Calculated properties

AlAsIn3P3 (P3m1, No. 156), under uniaxial strain of -0.75% in the [0001] direction | HSE | calculated E_g (direct): 1.486 eV
fluoroperovskite CaCsF3 | r²SCAN | calculated E_g (direct): 8.006 eV
ordered Mg0.5Zn0.5O (Cm, No. 8), biaxially strained by -1.5% in the (001) plane | mBJ | calculated E_g (direct): 3.837 eV [lab value: Mg0.5Zn0.5O (alloy, P63mc): band gap = 4.5 eV (film)]
Br2F2Ti (Cmmm, No. 65) | LDA | calculated E_g (direct): 0.543 eV
SnSi6Ge7 (R3), -0.8% biaxial strain in the (0001) plane | PBE0@PBE | calculated E_g (direct): 2.652 eV
tausonite (O3SrTi) | GGA-PBEsol | calculated E_g (direct): 2.167 eV [lab value: smallest direct gap = 3.77 eV (cubic perovskite, single crystal, 300 K, spectroscopic ellipsometry)]
BN (Fmm2, No. 42) | HSE06@PBE | calculated E_g (direct): 5.901 eV [lab value: BN (hexagonal (h-BN), P63/mmc): smallest direct gap = 6.45 eV (film, doped, 300 K, photocurrent excitation spectroscopy)]
AsFNNa (R3m, No. 160) | r²SCAN | calculated E_g (direct): 2.418 eV
BaCd2CTe (P3m1) | HSEsol | calculated E_g (direct): 0.522 eV
ordered Bi2S1.5Te1.5, isolated sheet, uniaxial strain of +3% in the sheet plane, transverse to the shortest primitive vector, no Poisson relaxation | GLLB-SC | calculated E_g (direct): 1.939 eV
ordered Sr0.5Ca0.5O (P-6m2, No. 187), using the BaCaO2 cell parameters | r2SCAN+D3(BJ) | calculated E_g (direct): 3.361 eV
Ce2SnSiO8 (I-4m2), -1% biaxial strain in the (110) plane | PBE0 | calculated E_g (direct): 3.735 eV
HfO8Si3 (C222, No. 21) | HSE | calculated E_g (direct): 6.757 eV
alpha-quartz O2Si (P3_121, No. 152), (0001) biaxial strain, ε_∥ = -1.5%, ε_⊥ = 0 | HSE | calculated E_g (direct): 7.800 eV [lab value: unstrained O2Si (P42/mnm): optical gap = 8.75 eV (single crystal, 290 K, optical absorption threshold)]
CdK4P2 (R-3m, No. 166), under uniaxial strain of +1.6% in the [11-20] direction | r²SCAN | calculated E_g (direct): 1.232 eV
ordered Cs0.5K0.5F (P4/mmm, No. 123), using the CsRbF2 cell parameters | HSE06@PBE | calculated E_g (direct): 7.117 eV
Be2ISb (P3m1, No. 156) | HSE | calculated E_g (direct): 0.970 eV
SnMgO2, sheet, +3% uniaxial strain along a shortest lattice vector | HSEsol | calculated E_g (direct): 3.870 eV
Mg2ZnO3 (P-3m1), -0.5% uniaxial strain along [0001] | PBEsol+D3(BJ) | calculated E_g (direct): 3.355 eV
wurtzite GaN (P63mc), +0.75% biaxial strain in the (0001) plane | r2SCAN+D3(BJ)-ATM | calculated E_g (direct): 2.323 eV [lab value: unstrained GaN (P63mc): band gap = 3.39 eV (300 K)]
Al2O3 (R3m, No. 160) | HSE06@PBE | calculated E_g (direct): 6.057 eV [lab value: Al2O3 (R-3c): band gap = 8.8 eV]
HfS8Ti2Zr (Pm, No. 6), biaxially strained by -3.6% in the (001) plane | GFN1-xTB (tight binding) (remark: doubtful: it relaxed to a cell whose proportions differ from the given one's by over 8%) | calculated E_g (direct): 0.295 eV
Hf2GeSiO8 (I-4), at 12 GPa | PBE0@PBE | calculated E_g (direct): 7.717 eV
alpha-GaO4P (P3_121, No. 152), biaxially strained by +2% in the (0001) plane | HSE06@PBE | calculated E_g (direct): 6.364 eV [lab value: unstrained GaO4P (P3121): band gap = 7.1 eV]